crystal; symmetry; system; functional; result; lab value
Cu1 O6 Pb2 Tl2; I4/mmm; -; DFT-PBE; "a 3.831 Å; lattice constant c 23.29 Å; ρ 9.547 g/cm3; average nearest-neighbor distance 2.117 Å; shortest bond length from O to its first coordination sphere 1.916 Å; longest O bond length in the first coordination shell 2.075 Å"; -
Ga2 Ni1 Pt1; P4/mmm; -; DFT-PBEsol; "a 3.000 Å; ρ 12.21 g/cm3; average nearest-neighbor distance 2.556 Å"; -
ordered Sr1.5Ca1.5AuZn0.5Hg0.5; Amm2; -1.2% biaxial strain in the (001) plane; DFT-PBEsol; "a 4.293 Å; unit-cell parameter b 11.61 Å; lattice constant c 11.88 Å; ρ 5.847 g/cm3; average nearest-neighbor distance 3.144 Å; shortest bond length from Au to its first coordination sphere 2.960 Å"; -
Hf1 S4 Sn1; P2/m; -; r2SCAN+rVV10; "a 5.932 Å; unit-cell parameter b 3.636 Å; lattice constant c 6.377 Å; ρ 5.138 g/cm3; average nearest-neighbor distance 2.546 Å; β (conventional cell) 91.26 deg"; -
β-CuSe; -; +0.75% uniaxial strain along [001]; DFT-r2SCAN; "a 3.925 Å; unit-cell parameter b 7.001 Å; lattice constant c 17.27 Å; ρ 5.983 g/cm3; average nearest-neighbor distance 2.357 Å; shortest bond length from Cu to its first coordination sphere 2.285 Å"; unstrained CuSe (α, klockmannite, P63/mmc): density 6.03 g/cm³ (directly measured density)
ordered CuIn0.5Al0.5O2; P-3m1; -; DFT-PBE; "a 3.108 Å; lattice constant c 11.70 Å; ρ 5.648 g/cm3; average nearest-neighbor distance 1.928 Å"; -
CoSe; P63/mmc; -; DFT-PBEsol; "a 3.555 Å; lattice constant c 5.114 Å; ρ 8.181 g/cm3; average nearest-neighbor distance 2.418 Å; shortest bond length from Co to its first coordination sphere 2.418 Å; longest Co bond length in the first coordination shell 2.557 Å"; a = 3.629, c = 5.301 Å (NiAs type), density 7.65 g/cm³ (NiAs type)
Co1 Cu2 Ni1; P3m1; -3% biaxial strain in the (0001) plane; DFT-PBE; "a 2.439 Å; lattice constant c 8.504 Å; ρ 9.271 g/cm3; average nearest-neighbor distance 2.439 Å; shortest bond length from Ni to its first coordination sphere 2.439 Å; longest Ni bond length in the first coordination shell 2.565 Å"; -
ordered GaP0.6As0.4; R3m; -4.5% uniaxial strain along [1-100]; DFT-PBE; "a 3.843 Å; lattice constant c 48.81 Å; ρ 4.585 g/cm3; average nearest-neighbor distance 2.379 Å; shortest bond length from P to its first coordination sphere 2.363 Å; longest P bond length in the first coordination shell 2.401 Å"; -
Al1 In5 N6; P3m1; -1.5% biaxial strain in the (0001) plane; DFT-PBE; "a 3.445 Å; lattice constant c 17.25 Å; ρ 6.416 g/cm3; average nearest-neighbor distance 2.091 Å; shortest bond length from Al to its first coordination sphere 1.880 Å; longest Al bond length in the first coordination shell 2.056 Å"; -
Hf1 O8 Si1 Zr2; I-4; at 5 GPa; DFT-PBE; "a 4.952 Å; lattice constant c 10.41 Å; ρ 6.726 g/cm3; average nearest-neighbor distance 1.885 Å; shortest bond length from Si to its first coordination sphere 1.672 Å; longest Si bond length in the first coordination shell 1.672 Å"; -
C1 N2 Nb3; P-6m2; -1.5% biaxial strain in the (0001) plane; DFT-PBE; "a 2.946 Å; lattice constant c 8.653 Å; ρ 8.137 g/cm3; average nearest-neighbor distance 2.217 Å; shortest bond length from C to its first coordination sphere 2.222 Å; longest C bond length in the first coordination shell 2.222 Å"; -
Ga1 Gd3 S7 Zn1; P6_3; -; PBE+U; "a 9.836 Å; lattice constant c 6.260 Å"; -
In4Te2SeS; P3m1; +0.5% uniaxial strain along [11-20]; PBE+D3(BJ); "a 4.147 Å; lattice constant c 16.68 Å; ρ 5.500 g/cm3; average nearest-neighbor distance 2.715 Å; shortest bond length from Te to its first coordination sphere 2.810 Å; longest Te bond length in the first coordination shell 2.815 Å"; -
ordered Hf0.375Ti0.625Si; Pm; -; DFT-PBE; "a 6.699 Å; unit-cell parameter b 3.704 Å; lattice constant c 10.20 Å; ρ 6.560 g/cm3; average nearest-neighbor distance 2.520 Å; β (conventional cell) 90.30 deg"; -
BaAg2ZrTe4; Cmm2; +1% uniaxial strain along [100]; DFT-PBE; "a 8.907 Å; unit-cell parameter b 10.61 Å; lattice constant c 6.039 Å; ρ 5.556 g/cm3; average nearest-neighbor distance 2.849 Å; shortest bond length from Zr to its first coordination sphere 2.731 Å"; -
WMoS2Te2; P3m1; -; rVV10; "a 3.402 Å; lattice constant c 13.40 Å; ρ 7.405 g/cm3; average nearest-neighbor distance 2.560 Å"; -
Au2 P2 Pb1; Cmcm; +0.75% biaxial strain in the (001) plane; DFT-PBEsol; "a 3.255 Å; unit-cell parameter b 11.48 Å; lattice constant c 11.16 Å; ρ 10.57 g/cm3; average nearest-neighbor distance 2.397 Å; shortest bond length from Pb to its first coordination sphere 2.900 Å"; Au2 P2 Pb1 (Cmcm): a = 3.236, b = 11.371, c = 11.218 Å (X-ray diffraction, on the paper's own axes)
Si4 Ta1 Ti1; P2_1/m; +0.5% biaxial strain in the (001) plane; DFT (LDA); "a 7.027 Å; unit-cell parameter b 3.575 Å; lattice constant c 6.995 Å; ρ 6.661 g/cm3; average nearest-neighbor distance 2.489 Å; shortest bond length from Ta to its first coordination sphere 2.603 Å"; -
Al1 Cu1; P2_1/m; +1% biaxial strain in the (010) plane; DFT-PBEsol; "a 6.261 Å; unit-cell parameter b 2.681 Å; lattice constant c 6.829 Å; ρ 5.506 g/cm3; average nearest-neighbor distance 2.518 Å; shortest bond length from Al to its first coordination sphere 2.507 Å"; unstrained Al1 Cu1 (body-centered orthorhombic): density 5.13 g/cm³
Sn3Si5; P-43m; +2.4% uniaxial strain along [111]; DFT-PBEsol; "a 5.878 Å; ρ 4.062 g/cm3; average nearest-neighbor distance 2.476 Å; shortest bond length from Si to its first coordination sphere 2.405 Å; longest Si bond length in the first coordination shell 2.613 Å; average strain perpendicular to the loading direction -0.453 %"; -
Mn1 Nb1 O6 Y1; P312; -; PBE+U; "a 5.143 Å; lattice constant c 4.910 Å"; -
Sc2YAl3O9; Cmmm; at 4 GPa; DFT-PBE; "a 5.168 Å; unit-cell parameter b 15.57 Å; lattice constant c 3.654 Å; ρ 4.559 g/cm3; average nearest-neighbor distance 1.923 Å; shortest bond length from Al to its first coordination sphere 1.806 Å"; -
ordered Ga1.5Al0.5O3; Cm; -; DFT-PBE; "a 12.31 Å; unit-cell parameter b 3.039 Å; lattice constant c 5.837 Å; ρ 5.206 g/cm3; average nearest-neighbor distance 1.878 Å; β (conventional cell) 104.0 deg"; -
N4 Nb2 Ta1 Zr1; P-6m2; -3% uniaxial strain along [0001]; DFT-r2SCAN; "a 3.028 Å; lattice constant c 10.85 Å; ρ 9.914 g/cm3; average nearest-neighbor distance 2.194 Å; shortest bond length from Ta to its first coordination sphere 2.200 Å; longest Ta bond length in the first coordination shell 2.200 Å"; -
YScGaN3; Cm; +3% biaxial strain in the (001) plane; DFT-PBEsol; "a 14.61 Å; unit-cell parameter b 3.322 Å; lattice constant c 6.301 Å; ρ 5.534 g/cm3; average nearest-neighbor distance 2.167 Å; shortest bond length from N to its first coordination sphere 1.986 Å"; -
BaTiO3; Amm2; +2% uniaxial strain along [010]; DFT-PBEsol; "a 3.930 Å; unit-cell parameter b 5.798 Å; lattice constant c 5.725 Å; ρ 5.936 g/cm3; average nearest-neighbor distance 2.060 Å; shortest bond length from Ti to its first coordination sphere 1.859 Å"; "BaTiO3 (Amm2): a = 3.983, b = 5.675, c = 5.692 Å (neutron diffraction, on the paper's own axes); unstrained BaTiO3 (perovskite, P4mm): density 6.02 g/cm³"
diaspore-type HGaO2; -; +0.75% uniaxial strain along [010]; DFT-PBEsol; "a 9.772 Å; unit-cell parameter b 2.998 Å; lattice constant c 4.468 Å; ρ 5.213 g/cm3; average nearest-neighbor distance 1.388 Å; shortest bond length from H to its first coordination sphere 1.042 Å"; "HGaO2 (Pnma): a = 9.782, b = 2.971, c = 4.519 Å (303 K, diffraction, on the paper's own axes); unstrained HGaO2 (orthorhombic, Pnma): density 5.2 g/cm³"
PbSi4C5; R3m; -3.6% biaxial strain in the (0001) plane; DFT-PBE; "a 3.102 Å; lattice constant c 40.37 Å; ρ 5.622 g/cm3; average nearest-neighbor distance 1.900 Å; shortest bond length from C to its first coordination sphere 1.826 Å; longest C bond length in the first coordination shell 1.903 Å"; -
Ga3Al2Sb5; R3m; -1.5% uniaxial strain along [11-20]; DFT-PBE; "a 4.400 Å; lattice constant c 53.97 Å; ρ 4.849 g/cm3; average nearest-neighbor distance 2.681 Å; shortest bond length from Ga to its first coordination sphere 2.679 Å; longest Ga bond length in the first coordination shell 2.694 Å"; -
SnGe6Pb; Pm; +2% biaxial strain in the (100) plane; DFT-PBE; "a 7.359 Å; unit-cell parameter b 4.353 Å; lattice constant c 7.601 Å; ρ 5.527 g/cm3; average nearest-neighbor distance 2.577 Å; shortest bond length from Pb to its first coordination sphere 2.716 Å"; -
Mo3 S7 Se1 V1; P3m1; -0.5% biaxial strain in the (0001) plane; rev-vdW-DF2; "a 3.168 Å; lattice constant c 24.62 Å; ρ 4.984 g/cm3; average nearest-neighbor distance 2.403 Å; shortest bond length from Se to its first coordination sphere 2.524 Å; longest Se bond length in the first coordination shell 2.524 Å"; -